At the LDA level, Ag2Au3Bi (space group R32) (remark: doubtful: it relaxed to a cell whose proportions differ from the given one's by over 8%) shows a DOS near EF (about ±0.4 eV) of 0.326 states/eV per atom and a mixing energy relative to Au5Bi and Ag5Bi in the R32 structure of -22.04 meV per atom. At the PBE+D3(BJ) level, a Sb_S center (site 2 of 3) in SnSSe (space group P3m1) (1 in every 12 substituted) shows a cell parameter a of 3.801 Å, a lattice parameter c of 17.46 Å, a ⟨d⟩ from the doped site to its 3 NNs of 2.753 Å and a ΔV_atom/V_atom of 0.221 %. At the vdW-DF2 level, the (100) surface of Mg5ZnO6 (space group C2/m) (6.3 Å film) shows an E_vac − E_VBM of 5.26 eV. According to GGA-PBEsol, a (11-20)-oriented surface of AlBN2 (space group P3m1) (4.3-Å-thick slab) has an E_vac − E_VBM of 4.97 eV. At the PW91 level, a (010)-oriented surface of CoPtSi2 (space group Pmc2_1) (17.7-Å-thick slab) shows a workfunction of 4.76 eV. According to GGA-PBEsol, Na2PdC2 (space group P-3m1) (under -2% of biaxial strain in the (0001) plane (on the ordered crystal's own axes)) has a cell parameter a of 4.370 Å and a lattice parameter c of 5.228 Å. Experimentally, unstrained Na2PdC2 (P-3m1) has a = 4.464 Å (powder diffraction). At the Tersoff (force field) level, the (10-10) surface of wurtzite ZnO (space group P63mc) (5.7 Å film) shows an E_surf of 0.59 J m-2. At the r²SCAN level, a (110) thin film of FeRh (around 8 angstroms thick, outermost iron swapped out for titanium) shows a net magnetization of 0.98 μB/atom. According to MACE-MPA-0 (machine-learned potential), ZnSiO3 (space group C2/m) has a GH of 53.56 GPa, a VRH Young's modulus of 145.0 GPa and a max. Γ phonon freq. (computed cell) of 868.5 1/cm. At the revPBE level, a (111)-oriented surface of IrAl3 (space group Pm-3m) (13.3-Å-thick slab) (remark: doubtful: it includes the strain energy of another functional's geometry) shows an E_surf of 0.81 J m-2. At the LDA level, CdCoTe2 (space group R3m) (remark: not the ground state) shows a DOS near EF (about ±0.2 eV) of 0.831 states/eV per atom, a mean magnitude of the group velocity on the Fermi surface of 2.770 10⁵ m/s, a spin polarization near EF of -39.50 % and a largest single-site spin moment (m_max) of 1.619 μB. At the GGA-PBEsol level, a Li_Zn center in Zn2C (space group Pnnm) (1 in every 16 substituted) shows a substitution energy of -0.63 eV. According to MACE-MPA-0 (machine-learned potential), CrFeSeTe (space group P3m1) has an atomic volume of 19.4 Å³ per atom. According to PBE0, InGa2N3 (space group P3m1) has a computed largest Eg near the Fermi energy of 2.140 eV and a computed gap between the highest occupied and lowest unoccupied levels of 2.140 eV. According to LDA, a 2D form of CoNiBr4 (space group C2/m) (2-layer stack) has a largest single-site spin moment (m_max) of 2.371 μB. According to GGA-PBE, InGaAlP3 (space group P3m1) has an elastic modulus C13 of 36.27 GPa, an elastic modulus C33 of 148.3 GPa and an elastic modulus C44 of 36.70 GPa. According to revPBE, SrPdZnSi2 (space group I-4m2) has a DOS near EF (about ±0.4 eV) of 0.328 states/eV per atom. According to LDA, the (110) surface of Pb2SSe (space group P4mm) (12.3 Å film) has an E_vac − E_VBM of 4.57 eV. At the GGA-PBEsol level, a (010)-oriented surface of BiSeI (space group Pnma) (4.2-Å-thick slab) shows an E_vac − E_VBM of 5.95 eV. Experimentally, BiSeI (Pnma) has an ionisation energy of 6.3 eV (approximate; BiOI contamination observed on sample surface). According to GGA-PBEsol, a neutral Au-on-Th antisite in ThAu2Al2 (space group P4/nmm) (30-atom cell) has a DOS near EF (about ±0.4 eV) of 0.440 states/eV per atom. At the GGA-PBEsol level, a Ta_Ti center (site 1 of 4) in Ti2SiGe (space group P2_1/m) (1 in every 16 substituted) shows a DOS near EF (about ±0.4 eV) of 0.453 states/eV per atom. According to optB88-vdW, Au4In4SnSb3 (space group Amm2) has a DOS near EF (about ±0.4 eV) of 0.400 states/eV per atom. At the rev-vdW-DF2 level, an I_S center in AlPS4 (space group I222) (4.17% I doping) (remark: doubtful) shows a total spin magnetic moment of the cell of 1 μB. At the GGA-PBE level, a (11-20)-oriented surface of hcp Zr (6.5-Å-thick slab) shows a workfunction of 3.10 eV. When Zr (P63/mmc) is measured, the work function is 4.05 eV (photoelectric measurement).